Computed values

LDA (VWN) gives fluorite-type Al<sub>2</sub>Cu a DOS near E<sub>F</sub> (about ±0.2 eV) of 0.287 states/eV per atom and an average electron speed at the Fermi level of 11.41 10⁵ m/s. DFT (PBEsol) gives Sr<sub>2</sub>CuO<sub>2</sub>I<sub>2</sub> (I4/mmm) (under uniaxial strain of -2.4% in the [110] direction) (remark: doubtful) a DOS near E<sub>F</sub> (about ±0.2 eV) of 0.141 states/eV per atom. PBE0 predicts that ScZnAlC<sub>2</sub> (P-4m2) (under an applied pressure of 4.5 GPa) has a calculated direct band gap of 2.136 eV. MACE-MPA-0 (machine-learned potential) predicts that Ba<sub>2</sub>ZrTiO<sub>6</sub> (Pmm2) ((001) plane strained biaxially by -2.25%) has a strain energy per atom of 13.86 meV/atom and a mean in-plane stress σ<sub>∥</sub> (positive = tensile) of -6.636 GPa. DFT (PBE) predicts that Hf<sub>2</sub>ZrGeO<sub>8</sub> (Amm2) has a calculated direct band gap of 2.607 eV. GFN1-xTB (tight binding) gives γ-CuBr (F-43m) (+1% biaxial strain in the (111) plane) an average volume per atom of 24.7 Å^3/atom. Experiment gives unstrained CuBr (F-43m) a volume of 23.09 Å³/atom (diffraction). DFT (PBEsol) predicts that ZnInAlO<sub>4</sub> (Imma) (uniaxially strained by -4.5% along [010], zero transverse strain) has an electron effective mass m* of 0.27 m₀. DFT (PBEsol) gives CoTe2 (Pa-3) a unit-cell edge length a of 6.230 Å, a D<sub>calc</sub> of 8.631 g/cm^3 and a mean nearest-neighbour distance of 2.565 Å. Experiment gives it a = 6.318 Å (pyrite, synthesized under high pressure). Experiment gives CoTe2 (marcasite, Pnnm) a density of 8 g/cm³ (from X-ray cell). r2SCAN+rVV10 predicts that delta-TaN (Fm-3m) has a DOS near E<sub>F</sub> (about ±0.2 eV) of 0.395 states/eV per atom. DFT (PBEsol) predicts that BaSrTi2O6 (P4/mmm) has a unit-cell edge length a of 3.941 Å, a c of 7.877 Å, a D<sub>calc</sub> of 5.655 g/cm^3, a mean nearest-neighbour distance of 2.121 Å, a shortest Ba–X distance (X in the first shell) of 2.787 Å and a longest center-to-vertex distance in the Ba coordination polyhedron of 2.833 Å. RPBE gives Nb<sub>2</sub>AsP (Imm2) ((001) plane strained biaxially by +1%) (remark: doubtful) a DOS near E<sub>F</sub> (about ±0.2 eV) of 0.198 states/eV per atom. rev-vdW-DF2 gives CdSnO<sub>2</sub> (P4mm) (remark: doubtful: the cell is unstable against strain in DFT) an elastic modulus C<sub>11</sub> of 39.93 GPa, an elastic modulus C<sub>12</sub> of 56.32 GPa, an elastic modulus C<sub>13</sub> of 13.11 GPa, an elastic modulus C<sub>33</sub> of 25.95 GPa and an elastic modulus C<sub>44</sub> of -18.57 GPa. PET-OMAD-S (machine-learned potential) predicts that ZnCdSe<sub>2</sub> (P3m1) has an average volume per atom of 25.2 Å^3/atom. WC predicts that Ba2CoS2Br2 (I4/mmm) (spins ferromagnetic) (remark: doubtful) has a net magnetic moment μ of 0.32 Bohr magnetons per atom. PET-MAD-S 1.6+D3(BJ) (machine-learned potential) predicts that In<sub>8</sub>Te<sub>2</sub>Se<sub>3</sub>S<sub>3</sub> (Pm) ((001) plane strained biaxially by +1.5%) has a strain energy per atom of 3.243 meV/atom and a mean in-plane stress σ<sub>∥</sub> (positive = tensile) of 1.133 GPa. SevenNet-0 (machine-learned potential) predicts that Cu<sub>2</sub>Co<sub>3</sub>Ni<sub>3</sub> (P4mm) (remark: without LO-TO splitting) has an ω<sub>max</sub>(Γ) of 260 cm^-1. DFT-LDA gives CoPd<sub>2</sub>NiGe<sub>4</sub> (Pm) (under an applied pressure of 9 GPa) an average volume per atom of 13.4 Å^3/atom. DFT (PBE) gives paraelectric lithium niobate (under an applied pressure of 4 GPa) an electron effective mass m* of 0.58 m₀. DFT (PBEsol) predicts that ScCu<sub>2</sub>AlO<sub>4</sub> (C2/m) ((001) plane strained biaxially by +0.5%) has an average volume per atom of 11.4 Å^3/atom. PBE+D3(BJ) gives Ge4Si5C3 (P3m1) (at 6 GPa) (remark: doubtful) a DOS near E<sub>F</sub> (about ±0.4 eV) of 0.163 states/eV per atom. DFT (PBEsol) predicts that L11 PtAg (remark: doubtful: it includes the strain energy of another functional's geometry) has an enthalpy of formation of -0.02 eV atom⁻¹. DFT (PBE) predicts that Mn2SSe (C222) has a net magnetic moment μ of 0.00 Bohr magnetons per atom. DFT (PBE) predicts that Pt2Ni6GeSi7 (Pm) (at 15 GPa) has a DOS near E<sub>F</sub> (about ±0.4 eV) of 0.272 states/eV per atom. PBE+U gives CsAgCrO<sub>3</sub> (C2/c) an average volume per atom of 19.6 Å^3/atom. DFT (PBEsol) gives ZrHf4N5 (Immm) an enthalpy of formation of -1.98 eV atom⁻¹. PET-OMat-S (machine-learned potential) gives Pt<sub>3</sub>Fe (Pm-3m) (cell parameters taken from Ni<sub>3</sub>Fe) a bulk modulus B of 897 GPa. DFT (PBEsol) predicts that SnSi<sub>2</sub>O<sub>6</sub> (C2) ((001) plane strained biaxially by -0.75%) has an average volume per atom of 14.0 Å^3/atom. DFT (PBEsol) gives Li<sub>2</sub>Ta<sub>2</sub>P<sub>3</sub>Cl<sub>3</sub> (Amm2) a calculated VBM–CBM gap of 0.00 eV. DFT-LDA predicts that Sn<sub>2</sub>ZrTiO<sub>6</sub> (Pmm2) has an electron effective mass m* of 0.33 m₀. DFT (PBE) predicts that B<sub>3</sub>Al<sub>5</sub>N<sub>8</sub> (Cm) (remark: doubtful: it includes the strain energy of another functional's geometry) has an enthalpy of formation of -1.22 eV atom⁻¹. r2SCAN meta-GGA gives SiGe (P-6m2) a Debye temperature from elastic constants of 474.2 K. DFT (PBEsol) predicts that Co<sub>3</sub>PtSi<sub>8</sub> (C2/m) (cell parameters taken from Co<sub>3</sub>NiSi<sub>8</sub>) has a mean nearest-neighbour distance of 2.259 Å and an average distance from the Pt site to its 8 nearest neighbors of 2.419 Å.